Calculated properties

Crystal  Space group  System  Theory  Volume [Å³ per atom]  expt.
LaRu2GeP  I4mm  -  HISS+SOC  17.5  -
V2S3  No. 167  at 4 gigapascals  DFT-HSE06  14.6  -
Si6C4SnGe  No. 8  -  DFT-HSE06  14.8  -
As4Te3  No. 166  at 1.5 gigapascals  r2SCAN+D3(BJ)  24.8  -
HfTi2SiC4  No. 156  (0001) in-plane biaxial strain of +0.8%  DFT (LDA)  12.6  -
HfTiNbSn  P4mm  -  r2SCAN+SOC  19.5  -
CaZn7S5Se3  P3m1  -  DFT-r2SCAN  21.9  -
W  Im-3m  +1% uniaxial strain along [111]  GFN1-xTB (tight binding)  17.2  unstrained W (Im-3m): volume = 15.85 Å³/atom (diffraction)
ordered NiGa0.5Al0.5  No. 225  -  PET-OMAD-S (machine-learned potential)  11.8  -
Sn4SSeTe2  No. 25  -  DFT-HSE06  29.5  -
CdAl3N  Pm-3m  -  DFT-PBEsol  14.3  -
HfSnO4  No. 113  -  DFT-r2SCAN  12.4  -
TiZn2Ir  P4/mmm  -  PET-OMAD-S (machine-learned potential)  14.1  -
Mg2CaBN3  No. 194  (0001) in-plane biaxial strain of -1%  DFT-PBEsol  14.0  -
YCo2BGe  No. 107  -  MACE-MPA-0 (machine-learned potential)  13.7  -
GeSSe  No. 24  -  DFT-r2SCAN  26.2  -